Within PBE+D3(BJ), gold substituting for palladium (Au_{Pd}) in palladium sulfide (PdS2) (space group Pbca) (with 12.5% gold) is found to have a lattice constant a of 5.574 Å, a b-axis length of 5.631 Å, a lattice parameter c of 6.988 Å, a doped-site bond distance d_avg, averaged over the 4 nearest neighbours of 2.445 Å and a relative variation of the volume per atom of 0.602 %. Within DFT (PBEsol), Ga5AsSb4 (space group I-4) is found to have a lattice constant a of 9.516 Å, a lattice parameter c of 6.021 Å, a ρ of 5.547 g cm⁻³, an average nearest-neighbor distance of 2.554 Å and a shortest interatomic distance d_min of 2.473 Å. Within DFT (PBE), indium scandium aluminum oxide (InScAl2O6) (space group P21/c) is found to have a lattice constant a of 8.511 Å, a b-axis length of 5.137 Å, a lattice parameter c of 5.158 Å, a ρ of 4.569 g cm⁻³, an average nearest-neighbor distance of 1.851 Å and a lattice parameter β (conventional cell) of 93.28 °. Arsenic substituting for tellurium (As_{Te}) (site 1 of 4) in WMoS2Te2 (space group P3m1) (1 of 12 replaced) was studied in PBE+D3(BJ), where its lattice constant a equals 3.304 Å, its lattice parameter c equals 25.61 Å, its doped-site bond distance d_avg, averaged over the 3 nearest neighbours equals 2.569 Å and its relative variation of the volume per atom equals -1.373 %. Within DFT (r2SCAN), spinel ZnGa2O4 (space group Fd-3m) is found to have a lattice constant a of 8.348 Å. Experimentally, it has a = 8.334 Å (spinel, single crystal, 298 K). Within DFT (PBE), gallium substituting for silicon (Ga_{Si}) in B2 RuSi (1 of 16 replaced) is found to have a lattice constant a of 2.939 Å, a doped-site bond distance d_avg, averaged over the 8 nearest neighbours of 2.588 Å and a relative variation of the volume per atom of 0.343 %. Sb substituting for Se in Mg2Cd2S3Se (space group Cmmm) (under -1% of biaxial strain in the (010) plane ({001} on the underlying tetragonal axes), 1 in 4) was studied in DFT (PBE), where its lattice constant a equals 7.623 Å, its b-axis length equals 11.09 Å, its lattice parameter c equals 3.810 Å, its doped-site bond distance d_avg, averaged over the 6 nearest neighbours equals 2.850 Å and its relative variation of the volume per atom equals 0.857 %. SnGeS2Se2 (space group Cm) was studied in PBE+D3(BJ), where its lattice constant a equals 13.28 Å, its b-axis length equals 3.643 Å, its lattice parameter c equals 12.58 Å, its ρ equals 5.094 g cm⁻³, its average nearest-neighbor distance equals 2.523 Å and its lattice parameter β (conventional cell) equals 117.7 °. Within DFT (PBE), bismuth substituting for selenium (Bi_{Se}) (site 1 of 2) in Zn3S2Se (space group P3m1) (1 of 8 replaced) is found to have a lattice constant a of 3.920 Å, a lattice parameter c of 19.43 Å, a doped-site bond distance d_avg, averaged over the 4 nearest neighbours of 2.631 Å and a relative variation of the volume per atom of 1.312 %. hafnium platinum silicide (HfPtSi2) (space group Pmn21) was studied in DFT (PBEsol), where its lattice constant a equals 4.073 Å, its b-axis length equals 5.697 Å and its lattice parameter c equals 5.245 Å. Zirconium substituting for hafnium (Zr_{Hf}) in Hf2CSn MAX phase (space group P63/mmc) (with 25% zirconium) was studied in DFT (r2SCAN), where its lattice constant a equals 3.344 Å, its lattice parameter c equals 14.43 Å, its doped-site bond distance d_avg, averaged over the 3 nearest neighbours equals 2.322 Å and its relative variation of the volume per atom equals 1.171 %. Tungsten substituting for tantalum (W_{Ta}) in tantalum niobium nitride (TaNb2N3) (space group Amm2) (with 11.1% tungsten) was studied in DFT (PBE), where its lattice constant a equals 2.885 Å, its b-axis length equals 2.955 Å, its lattice parameter c equals 15.36 Å, its doped-site bond distance d_avg, averaged over the 6 nearest neighbours equals 2.204 Å and its relative variation of the volume per atom equals -0.278 %. Within DFT (PBE), nickel antimonide (NiSb3) (space group Im-3) is found to have a lattice constant a of 9.255 Å. Within DFT (PBE), iron substituting for silicon (Fe_{Si}) in a sheet of GeCr2SiSe6 (1 of 4 replaced) is found to have a lattice constant a of 6.340 Å, a thickness d from the bottommost to the topmost atom of 3.357 Å, a doped-site bond distance d_avg, averaged over the 4 nearest neighbours of 2.337 Å and a relative variation of the area per atom of 0.626 %. Indium substituting for germanium (In_{Ge}) in Ge3N4 (space group I-43d) (with 8.33% indium) was studied in DFT (PBEsol), where its lattice constant a equals 6.883 Å, its doped-site bond distance d_avg, averaged over the 4 nearest neighbours equals 2.074 Å and its relative variation of the volume per atom equals 3.199 %. Within DFT (PBE), cadmium substituting for indium (Cd_{In}) in yttrium indium nitride (Y3In2N5) (space group R-3m) (1 of 6 replaced) is found to have a lattice constant a of 3.460 Å, a lattice parameter c of 40.78 Å, a doped-site bond distance d_avg, averaged over the 6 nearest neighbours of 2.478 Å and a relative variation of the volume per atom of 0.515 %. Fluorine substituting for oxygen (F_{O}) (next to 3 Sn) in zinc tin oxide (Zn2Sn3O8) (space group P63mc) (1 of 16 replaced) was studied in DFT (r2SCAN), where its lattice constant a equals 6.330 Å, its lattice parameter c equals 9.290 Å, its doped-site bond distance d_avg, averaged over the 3 nearest neighbours equals 2.235 Å and its relative variation of the volume per atom equals 1.917 %. Zinc substituting for cadmium (Zn_{Cd}) in Cd2Sn2AsP3 (space group C2) (1 of 8 replaced) was studied in DFT (r2SCAN), where its lattice constant a equals 13.09 Å, its b-axis length equals 5.936 Å, its lattice parameter c equals 5.962 Å, its doped-site bond distance d_avg, averaged over the 4 nearest neighbours equals 2.450 Å and its relative variation of the volume per atom equals -1.449 %. Within DFT (PBEsol), bismuth substituting for palladium (Bi_{Pd}) (site 2 of 3) in palladium selenide (PdSe) (space group P42/m) (1 of 16 replaced) is found to have a lattice constant a of 6.769 Å, a lattice parameter c of 6.971 Å, a doped-site bond distance d_avg, averaged over the 4 nearest neighbours of 2.800 Å and a relative variation of the volume per atom of 2.493 %. Antimony substituting for selenium (Sb_{Se}) in Mg2Zn2S3Se (space group P3m1) (1 of 4 replaced) was studied in DFT (PBEsol), where its lattice constant a equals 3.944 Å, its lattice parameter c equals 13.04 Å, its doped-site bond distance d_avg, averaged over the 4 nearest neighbours equals 2.552 Å and its relative variation of the volume per atom equals 1.416 %. the Co-Al compound CoAl4 (space group I4/m) was studied in DFT (PBEsol), where its lattice constant a equals 6.074 Å, its lattice parameter c equals 3.777 Å, its ρ equals 3.977 g cm⁻³, its average nearest-neighbor distance equals 2.644 Å and its shortest interatomic distance d_min equals 2.635 Å. Within DFT (PBE), Co2FeSi (space group Fm-3m) is found to have a lattice constant a of 5.619 Å. Measurements on Co2FeSi (Fm-3m) find a = 5.645 Å (powder XRD). Ga4SeS3 (space group P3m1) (ε_biaxial = -2.4%, strain plane (0001)) was studied in PBE+D3(BJ), where its lattice constant a equals 3.546 Å and its lattice parameter c equals 15.81 Å. Within DFT (PBEsol), magnesium substituting for sodium (Mg_{Na}) (site 2 of 2) in sodium cadmium sulfide (Na2Cd3S4) (space group P-43m) (1 of 8 replaced) is found to have a lattice constant a of 6.047 Å, a doped-site bond distance d_avg, averaged over the 4 nearest neighbours of 2.488 Å and a relative variation of the volume per atom of -0.272 %.